Calculated properties

1. TaTi₃ (#225): DFT-PBE volume per atom 17.4 Å^3/atom
2. HfGe2N4 (R3m): SevenNet-l3i5 (machine-learned potential) volume per atom 11.6 Å^3/atom
3. FePtSi4 (R-3m): PET-OMat-S (machine-learned potential) volume per atom 14.5 Å^3/atom
4. NiAs-type SnCu (#194): PET-MAD-S 1.6 (machine-learned potential) volume per atom 18.7 Å^3/atom; vs experiment: volume 19.33 Å³/atom (diffraction)
5. SnSiO₄ (#4): rigid-ion Morse (force field) (remark: doubtful: it relaxed to a cell whose proportions differ from the given one's by over 8%) volume per atom 14.5 Å^3/atom
6. YNbO₄ (#4): MACE-MPA-0 (machine-learned potential) volume per atom 12.5 Å^3/atom; vs experiment: YNbO4 (C2/c): volume 12.36 Å³/atom (diffraction)
7. wolframite-type ScTaO₄ (#13): PET-OMAD-S (machine-learned potential) volume per atom 11.5 Å^3/atom
8. EuGe2-type CaSi₂: DFT-PBEsol volume per atom 20.8 Å^3/atom; vs experiment: volume 22.25 Å³/atom (diffraction)